At the ωB97X level, F2SeSr2 (I4/mmm) shows a calculated smallest direct gap of 8.629 eV.
At the BLYP level, Mg2Sb2Sr (P-3m1) shows a cell volume per atom of 32 Å³ per atom. In the lab, it shows a volume of 29.96 Å³/atom (diffraction).
According to optB88-vdW, Au5Sr (F-43m) (remark: doubtful) has a DOS within ~0.2 eV of EF of 0.351 states/eV per atom.
According to PET-OMat-S (machine-learned potential), Cu3S4Sb (P-43m) (ε_[111] = +2.4%, uniaxial) (remark: without LO-TO splitting) has a highest optical phonon frequency at Γ of 287 cm^-1. In experiments on Cu3S4Sb (I-42m), the highest zone-centre phonon is 344 cm⁻¹ (film, Raman).
At the BLYP level, HfNb4 (R-3m) shows a cell volume per atom of 20 Å³ per atom.
At the HSE06 level, BaGaNiSr (R3m) (at 2 GPa) shows a calculated band gap of 0.0 eV.
At the SCAN level, Co3Si (Pm-3m) shows an E_f of -0.2 eV/atom.
According to WC, AuNa3Se2 (R-3c) has a lowest ω_opt(Γ) (< 0 if imaginary) of 50.65 cm^-1.
At the PBEsol+DMFT level, AlCo2Si2 (P-3m1) shows a largest lasting magnetic moment of any d shell in the paramagnetic regime of 0.000 μ_B, a highest instantaneous on-site magnetic moment of the d electrons of 1.284 μ_B and a m*/m_band of 1.184.
At the HSE06 level, AlB2N2P (I-4m2) (ε_[110] = +3%, uniaxial) shows a calculated band gap of 2.0 eV.
According to r²SCAN+D4, ClCs2I3Mg (Immm) (remark: without LO-TO splitting) has a highest optical phonon frequency at Γ of 207 cm^-1.
At the PBEsol level, 6H-SiC (P63mc) (at 7.5 GPa) (remark: without LO-TO splitting) shows a highest optical phonon frequency at Γ of 963 cm^-1. As measured, SiC (3-layer polytype, F-43m) at ambient pressure has a highest zone-centre phonon of 795 cm⁻¹ (Raman).
According to v2-sregTM, AsBaMn2P (I4mm) has a net magnetization of 0.7 μB per atom.
According to PBEsol, CGe3 (R-3m) ((0001)-plane biaxial strain: +0.8%) has a lowest ω_opt(Γ) (< 0 if imaginary) of 50.29 cm^-1.
According to PET-OMat-S (machine-learned potential), MgNiZn (Imma) has an E_f of -0.3 eV/atom.
According to r2SCAN, GaIr2SiSr2 (P4mm) has a cell volume per atom of 23 Å³ per atom.
At the PBEsol level, Sr2Pd3Ge (R-3m) shows a C33 of 151.4 GPa, a C44 of 13.92 GPa, a direction-averaged ωp of 4.385 eV, a basal-plane Drude plasma energy ħω_p of 3.584 eV, a bare c-axis plasma frequency ωp,c of 5.656 eV and a bulk resistivity × MFP, directional mean of 15.44 10⁻¹⁶ Ω m².
At the LDA level, BrCl2Y (P1) shows a lowest ω_opt(Γ) (< 0 if imaginary) of 42.01 cm^-1.
According to HSE06, Hf3N (P6322) has a lowest ω_opt(Γ) (< 0 if imaginary) of 91.76 cm^-1.
According to PET-OMAD-S (machine-learned potential), Al5As3Sb2 (R3m) has a bulk elastic modulus of 59 GPa.
According to r2SCAN, ZnSe (R3m) (+2% biaxial strain in the (0001) plane) has an E_strain of 7.363 meV/atom and an average in-plane normal stress (+ tensile, − compressive) of 2.518 GPa.
At the HSE06 level, CuNiPdSn2 (P3m1) shows a lowest ω_opt(Γ) (< 0 if imaginary) of 87.69 cm^-1.
At the PBEsol level, NbMo3 (Immm) shows a cell volume per atom of 16 Å³ per atom.
According to MACE-MPA-0+D3(BJ) (machine-learned potential), BaK2Mo2O8 (R-3m) (ε_[1-100] = +1%, uniaxial) has an E_strain of 0.168 meV/atom and an axial stress under uniaxial loading (tensile positive) of 0.303 GPa.